formula  symmetry  system  functional  volume [Å³/atom]  measured
Hf2NiSi2  C2/m  +1.2% biaxial strain in the (001) plane  r2SCAN  15.6  -
GeSb4Se7  P-3m1  at 2 GPa  LDA  23.6  -
PbZn4Te5  R-3m  at 1 GPa  PBEsol  24.1  -
Ti3Pt5  P2/m, #10  -  PBEsol  15.0  Ti3Pt5 (Ibam): volume 15.21 Å³/atom (diffraction)
Ag2HgSiS2Se2  C2, #5  -  PET-MAD-S 1.6 (machine-learned potential)  23.9  -
Ir2Al3  I4/mmm, #139  -  WC  13.9  -
V3Cr4  R-3, #148  uniaxial strain ∥ [0001]: +1%  r2SCAN  12.0  -
Pb5SnS5Te  P3m1  -  r2SCAN+rVV10  28.2  -
Mn2Pt5Co  P3m1  +1.5% biaxial strain in the (0001) plane  MACE-MPA-0 (machine-learned potential)  15.0  -
Zr2WHf2C5  R-3m, #166  -  PBEsol  11.9  -
InGa5B2P8  R3m  -1.6% uniaxial strain along [0001]  PET-OMAD-S (machine-learned potential)  18.3  -
TaNb  Pmm2, #25  -  PBEsol  17.6  -
Pt5Al3  Pbam, #55  -  r2SCAN+SOC  14.5  -
Hf3Pd2Pb3  P-62m, #189  -  HSE03  21.3  -
Ge4Si5C3  Cm, #8  4 GPa  MACE-MPA-0 (machine-learned potential)  17.5  -
Pb3GeO5  P-43m  -  PBEsol  16.8  Pb3GeO5 (P21): volume 16.69 Å³/atom (diffraction)